Simulation summary

According to LDA, a sheet of TiPtSe2Te2 (+4% uniaxial strain along a shortest lattice vector, other dimensions held) has a density of states within about 0.2 eV of the Fermi level of 0.234 states/eV per atom.

According to PBE, Cu6B2C3O3 (space group Pmm2, No. 25) has a formation energy of 0.17 eV/atom.

According to PBE0, In3PAs2 (space group C222_1, No. 20) has a theoretical band gap of 1.34 eV. In the lab, In3PAs2 (alloy, F-43m) shows a band gap of 0.7 eV (0 K, transmission edge and photoluminescence).

According to PBE, ordered HfMo0.5W0.5Si4 (space group C222, No. 21) has a volume of 14.9 Å³/atom.

According to PBEsol, α-Sn (space group Fd-3m) has a volume of 35.1 Å³/atom. Experiment gives Sn (Fd-3m) a volume of 34.19 Å³/atom (diffraction).

According to PBE, B2 PdAl (space group Pm-3m, No. 221) has a volume of 14.7 Å³/atom.

According to PBE, CdHgO2 (space group P4/mmm) (+1.6% biaxial strain in the (001) plane) has a volume of 14.4 Å³/atom. In experiments on unstrained CdHgO2 (C2/m), the volume is 15.04 Å³/atom (diffraction).

According to r2SCAN+D3(BJ), InTe (indium(II) telluride) (space group C2/m, No. 12) (-4.5% biaxial strain in the (001) plane, other dimensions held) has a theoretical band gap of 0.35 eV. As measured, unstrained InTe (tetragonal TlSe-type, I4/mcm) has a band gap of 0.4 eV (77 K, scanning tunnelling spectroscopy).

At the PBEsol level, TaTiSiGe (space group Pmm2, No. 25) (-1.6% biaxial strain in the (010) plane) shows a longest distance from Ta to its first shell of neighbours of 3.099 Å and a strain normal to the (010) plane of 1.617 %.

According to Stillinger-Weber (force field), ordered CdS0.75Te0.25 (space group Cm, No. 8) (remark: without LO-TO splitting) has a highest zone-center phonon of 367 cm-1.

According to PBEsol, PtRhO4 (space group Cmmm, No. 65) (+0.75% uniaxial strain along [010]) (remark: doubtful: the average over energy may be far from the value at the Fermi level itself, and can even change the other way) has a density of states within about 0.2 eV of the Fermi level of 0.649 states/eV per atom.

At the Stillinger-Weber (force field) level, HgCd5S3Te3 (space group P3m1, No. 156) (+2% biaxial strain in the (11-20) plane, other dimensions held) shows an energy relative to the unstrained cell of 8.202 meV/atom and a mean in-plane stress, positive in tension of 2.206 GPa.

At the r2SCAN level, NaFeHf2O6 (space group Amm2) (remark: not the ground state; doubtful) shows a hole mass (harmonic mean over directions) of 1.866 m_e.

According to PET-OMat-S (machine-learned potential), Zn5CdS5Se (space group P3m1, No. 156) (+1.6% biaxial strain in the (10-10) plane) has a volume of 22.1 Å³/atom.

According to PET-OMAD-S+D3(BJ) (machine-learned potential), Y3Ge6N11 (space group P4bm, No. 100) (+1.5% biaxial strain in the (001) plane, other dimensions held) has an energy relative to the unstrained cell of 3.183 meV/atom and a mean in-plane stress, positive in tension of 2.684 GPa.

At the PET-OMAD-S (machine-learned potential) level, Zr2TlC (space group P63/mmc) (+3% biaxial strain in the (11-20) plane) shows a volume of 18.8 Å³/atom.